Sr3TeO6 (P-1): calculated and measured properties

### Volume
| source | value | notes |
|---|---|---|
| HSE06 hybrid DFT | 14.44 Å³/atom | calculated |
| r2SCAN meta-GGA | 14.46 Å³/atom | calculated |
| experiment | 14.36 Å³/atom | 296 K, diffraction |